Simulation summary

[MACE-MPA-0+D3(BJ) (machine-learned potential)] CdPSe3 (space group R-3) (remark: without LO-TO splitting): highest zone-center phonon frequency = 458 cm⁻¹
[PBEsol] MgCuZnCdSe4 (space group I-4), at 2 gigapascals: density of states within about 0.2 eV of the Fermi level = 0.604 states/eV per atom
[PBEsol] GaInSb2Te6 (space group Imm2): density of states within about 0.2 eV of the Fermi level = 0.447 states/eV per atom, shear modulus (Hill average) = 12.35 GPa, Young's modulus (Hill average) = 34.27 GPa, Poisson's ratio (Hill average) = 0.387, longitudinal speed of sound in a polycrystal = 3.152 km/s, transverse speed of sound in a polycrystal = 1.353 km/s
[RPA@r²SCAN] KLiTe (space group P-6m2): formation energy = -1.2 eV per atom
[HSE06] CoPtSi2 (space group Pmc2_1): density of states within about 0.2 eV of the Fermi level = 0.110 states/eV per atom
[r2SCAN] Ca2Pt3Sb (space group R-3m): volume = 20 Å³ per atom
[PBE0] ordered Ge0.5Si0.5C (space group P-4m2), under biaxial strain of +1.2% in the (001) plane: theoretical smallest direct gap = 3.430 eV
[r2SCAN] W3MoGeSi7 (space group P4mm): density of states within about 0.4 eV of the Fermi level = 0.097 states/eV per atom
[AM05] SiCN2 (space group Pmn2_1): mean electronic relative permittivity = 5.546, long-wavelength refractive index (mean over directions) = 2.355
[TASK] Ca2C3 (space group Pnnm): hole mass (harmonic mean over directions) = 1.403 m_e
[MACE-MPA-0 (machine-learned potential)] Fe3N (space group P6_322): lowest optical phonon at the zone centre (negative if imaginary) = 112.2 cm⁻¹
[vdW-DF3-opt1] BaSrAuGa (space group R3m), on the lattice of BaSrIrGa: density of states within about 0.2 eV of the Fermi level = 0.912 states/eV per atom, mean Fermi velocity = 2.870 10⁵ m/s
[r2SCAN] Y3Co2Ga (space group P4/mmm): net magnetic moment = 0.2 μB per atom
[PBEsol] TiAuAl (space group I4mm): resistivity at 300 K = 18 μΩ cm
[SevenNet-0 (machine-learned potential)] Mn2Fe2Ni (space group I4mm), +0.5% uniaxial strain parallel to [001]: lowest optical phonon at the zone centre (negative if imaginary) = 126.7 cm⁻¹
[PBEsol] ordered ZnS0.5Se0.5 (space group R3m), under biaxial strain of +1% in the (0001) plane: energy relative to the unstrained cell = 1.288 meV/atom, mean in-plane stress, positive in tension = 1.402 GPa
[r²SCAN+SOC] Ba2ZrSnO6 (space group Fm-3m): volume = 14 Å³ per atom
[HSE12] Ti10CdIn (space group C2/m), [100] axis strained by -3%, remaining dimensions unchanged: theoretical band gap = 0.0 eV
[HSE06] Ba2SeTe (space group R3m): theoretical band gap = 2.7 eV
[PBEsol] CdCN2 (space group R-3m), -0.75% uniaxial strain parallel to [1-100]: theoretical smallest direct gap = 2.372 eV
[LDA] ordered W1.5Mo0.5Ru (space group Cmmm): density of states within about 0.2 eV of the Fermi level = 0.817 states/eV per atom
[PBEsol] Na2S2O5 (space group P2_1/m): mean electron effective mass = 1.64 electron masses
[HSE06] CuZr2N (space group R-3m) (remark: doubtful: it includes the strain energy of another functional's geometry): formation energy = -0.9 eV per atom
[HLE17] AgGa2PSe2 (space group I-4m2): mean electron effective mass = 0.13 electron masses
[r²SCAN+rVV10] Mg4LaAg (space group P4/mmm) (remark: doubtful): density of states within about 0.2 eV of the Fermi level = 0.500 states/eV per atom
[LAK] RhZnCu4 (space group F-43m), on the lattice of RhAuCu4: density of states within about 0.2 eV of the Fermi level = 0.487 states/eV per atom
[HISS] ScTe (space group P4/nmm): volume = 26 Å³ per atom [experiment: ScTe (P63/mmc): volume = 24.71 Å³/atom (293 K, diffraction)]
[HSEsol] Ti3MoNi2 (space group P4/mmm): density of states within about 0.4 eV of the Fermi level = 0.726 states/eV per atom
[HSE06] Zr2NiSi2 (space group P4/mbm) (remark: doubtful: it includes the strain energy of another functional's geometry): formation energy = -0.9 eV per atom
[r2SCAN] ordered Ga0.5Al0.5As (space group Pmm2): volume = 23 Å³ per atom
[PBEsol+DMFT] NiCr2SnO6 (space group R3): largest lasting moment of a d shell in the paramagnet = 2.932 μB, largest instantaneous moment of a d shell = 3.065 μB
[MACE-MPA-0 (machine-learned potential)] IrB4 (space group R-3m) (remark: doubtful: it relaxed to a cell whose proportions differ from the given one's by over 8%; without LO-TO splitting): highest zone-center phonon frequency = 851 cm⁻¹